hexagonal ZnNi4Y [No. 180] | DFT (r2SCAN) (remark: the magnetic order is undecided) | largest atomic moment 0.10 μB | magnetisation 0.04 T | size of the spin polarisation at Fermi level 19 % | lead of parallel spins over the best other order 0.0 meV per magnetic atom
trigonal Bi7Se11 [No. 164] | r2SCAN+rVV10 (remark: the magnetic order is undecided) | largest atomic moment 0.12 μB | magnetisation 0.01 T | size of the spin polarisation at Fermi level 16 %
Ni3IrPt6B [Cmcm] | DFT (r2SCAN) | largest atomic moment 1.03 μB | magnetisation 0.37 T | size of the spin polarisation at Fermi level 42 % | lead of parallel spins over the best other order 10 meV per magnetic atom
triclinic FeGdSb17As5S36 [No. 1] | r2SCAN+rVV10 (remark: the magnetic order is undecided) | largest atomic moment 6.97 μB | magnetisation 0.02 T | lead of parallel spins over the best other order -5 meV per magnetic atom
cubic Al3Co9Ti4 [No. 221] | DFT (r2SCAN) | largest atomic moment 2.26 μB | magnetisation 0.58 T | size of the spin polarisation at Fermi level 67 % | lead of parallel spins over the best other order 15 meV per magnetic atom
KTl3Cr2V2Cl10F2 [P1] | DFT (r2SCAN) | largest atomic moment 3.02 μB | magnetisation 0.00 T | lead of parallel spins over the best other order -88 meV per magnetic atom
tetragonal CoFeB [No. 127] | DFT (r2SCAN) | largest atomic moment 2.47 μB | magnetisation 1.64 T | size of the spin polarisation at Fermi level 70 % | lead of parallel spins over the best other order 117 meV per magnetic atom
cubic In4Pd25V3 [No. 225] | DFT (r2SCAN) (remark: the magnetic order is undecided) | largest atomic moment 1.56 μB | magnetisation 0.14 T | size of the spin polarisation at Fermi level 14 % | lead of parallel spins over the best other order 0.0 meV per magnetic atom
cubic Ta2Ti2Cu3CaO12 [No. 201] | DFT (r2SCAN) (remark: the magnetic order is undecided) | largest atomic moment 0.30 μB | magnetisation 0.05 T | size of the spin polarisation at Fermi level 100 % | lead of parallel spins over the best other order 2 meV per magnetic atom
rhombohedral CuNa3F6 [No. 148] | r2SCAN+U (remark: the magnetic order is undecided) | largest atomic moment 1.24 μB | magnetisation 0.10 T | lead of parallel spins over the best other order 0.0 meV per magnetic atom
Rb3GdSc2O6 [I-42d] | hybrid DFT (HSE06) (remark: the magnetic order is undecided) | largest atomic moment 6.81 μB | magnetisation 0.33 T | lead of parallel spins over the best other order 0.0 meV per magnetic atom
hexagonal NiTeO3 (nickel tellurite) [No. 182] | r2SCAN+U | largest atomic moment 1.70 μB | magnetisation 0.00 T | lead of parallel spins over the best other order -9 meV per magnetic atom [expt.: NiTeO3 (Pnma): ordered moment 1.88 μB (for Ni, along b, 2.5 K, neutron powder diffraction)]
NaCo4Be2As2 [P4/mmm] | DFT (r2SCAN) (remark: the magnetic order is undecided) | largest atomic moment 0.68 μB | magnetisation 0.00 T | size of the spin polarisation at Fermi level 0.00 % | lead of parallel spins over the best other order -3 meV per magnetic atom
tetragonal FeB (iron monoboride) [No. 141] | DFT (r2SCAN) | largest atomic moment 2.19 μB | magnetisation 1.52 T | size of the spin polarisation at Fermi level 39 % | lead of parallel spins over the best other order 7 meV per magnetic atom [expt.: FeB (FeB type, Pnma): saturation moment per atom 0.56 μB (bulk magnetic measurements); FeB (Pnma): ordered moment 1.1 μB (for Fe, 4 K, magnetisation)]
trigonal MoAgNa2Cl6 [No. 163] | r2SCAN+rVV10 | largest atomic moment 2.05 μB | magnetisation 0.00 T | lead of parallel spins over the best other order -3 meV per magnetic atom
La4ThAu2Bi [I4/mcm] | r2SCAN+rVV10 | largest atomic moment 0.25 μB | magnetisation 0.13 T | size of the spin polarisation at Fermi level 30 % | lead of parallel spins over the best other order 7 meV per magnetic atom